DFT results

tetragonal NaHgCl (space group P4/nmm); r2SCAN+rVV10; mean atomic volume: 24.5 Å³ per atom
orthorhombic Mg<sub>4</sub>AuHg (space group Pmc2<sub>1</sub>); r2SCAN meta-GGA; mean atomic volume: 19.8 Å³ per atom
CdI3 (space group Pmmn); r2SCAN+D4; mean atomic volume: 43.3 Å³ per atom
orthorhombic SiO<sub>2</sub> (silicon(IV) oxide) (space group Pna2<sub>1</sub>); r2SCAN+rVV10; mean atomic volume: 16.0 Å³ per atom; vs experiment: SiO2 (P3221): volume 12.58 Å³/atom (298 K, diffraction)
orthorhombic Ag<sub>3</sub>GeS<sub>3</sub>Cl (space group Cmc2<sub>1</sub>); r2SCAN+rVV10; mean atomic volume: 22.1 Å³ per atom
monoclinic RbB<sub>5</sub>C (space group Pm); r2SCAN meta-GGA; mean atomic volume: 10.4 Å³ per atom
tetragonal Zr<sub>2</sub>TcOs (space group P4/mmm); r2SCAN meta-GGA; mean atomic volume: 17.5 Å³ per atom
TiP-type molybdenum monocarbide; r2SCAN meta-GGA; mean atomic volume: 10.4 Å³ per atom
trigonal Li<sub>3</sub>H<sub>2</sub> (space group P-3m1); r2SCAN meta-GGA; mean atomic volume: 10.2 Å³ per atom
trigonal CH (space group P-3m1); r2SCAN+rVV10; mean atomic volume: 6.3 Å³ per atom
Re4Tc (space group P63/mmc); r2SCAN meta-GGA; mean atomic volume: 14.6 Å³ per atom
monoclinic ordered SCl<sub>2</sub>I (space group C2/m); rev-vdW-DF2; mean atomic volume: 31.2 Å³ per atom
hexagonal NaBaV<sub>3</sub>O<sub>9</sub> (space group P-6c2); r2SCAN+rVV10; mean atomic volume: 16.6 Å³ per atom
KMg(SO4)F (space group P63); r2SCAN meta-GGA; mean atomic volume: 12.6 Å³ per atom
Ni2BeSi2 (space group P3m1); r2SCAN meta-GGA; mean atomic volume: 11.3 Å³ per atom
α-zinc(II) chloride; r2SCAN+rVV10; mean atomic volume: 24.0 Å³ per atom; vs experiment: ZnCl2 (P21/c): volume 25.33 Å³/atom (diffraction)
monoclinic CaLu<sub>2</sub>Te<sub>4</sub> (space group P2/m); r2SCAN+rVV10; mean atomic volume: 32.9 Å³ per atom
monoclinic Ba<sub>2</sub>TcO<sub>4</sub>(CN) (space group Cm); r2SCAN+rVV10; mean atomic volume: 15.9 Å³ per atom
tetragonal Cu<sub>2</sub>O<sub>2</sub>S (space group I-4); r2SCAN meta-GGA; mean atomic volume: 14.4 Å³ per atom
BSeBr (space group Pnma); r2SCAN+D4; mean atomic volume: 25.5 Å³ per atom
orthorhombic SnO (tin(II) oxide) (space group Iba2); r2SCAN+rVV10; mean atomic volume: 19.8 Å³ per atom; vs experiment: SnO (P4/nmm): volume 17.48 Å³/atom (diffraction)
K4CaBi2 (space group R-3m); r2SCAN+rVV10; mean atomic volume: 39.6 Å³ per atom
MoTeO6 (space group Pc); r2SCAN meta-GGA; mean atomic volume: 12.1 Å³ per atom
Al5Sb2As3 (space group I-4m2); r2SCAN meta-GGA; mean atomic volume: 25.4 Å³ per atom
tetragonal BaCaSnS<sub>4</sub> (space group I-4); vdW-DF-cx; mean atomic volume: 27.8 Å³ per atom
monoclinic WOF<sub>2</sub> (space group C2/m); r2SCAN+rVV10; mean atomic volume: 12.2 Å³ per atom
trigonal Ra<sub>2</sub>SrF<sub>6</sub> (space group P-3m1); HSE06 hybrid DFT; mean atomic volume: 20.0 Å³ per atom
BeSiSb2 (space group P-4m2); r2SCAN meta-GGA; mean atomic volume: 24.5 Å³ per atom
orthorhombic Pb<sub>2</sub>GaNbO<sub>6</sub> (space group Cmc2<sub>1</sub>), without spin polarization; r2SCAN meta-GGA; mean atomic volume: 12.7 Å³ per atom
RbBOF2 (space group Cmc21); r2SCAN meta-GGA; mean atomic volume: 14.7 Å³ per atom
NaBa₄TlN₂ (space group No. 8); GGA-PBEsol; mean atomic volume: 30.7 Å³ per atom
orthorhombic Sr<sub>4</sub>NiAg (space group Pmc2<sub>1</sub>); r2SCAN meta-GGA; mean atomic volume: 38.1 Å³ per atom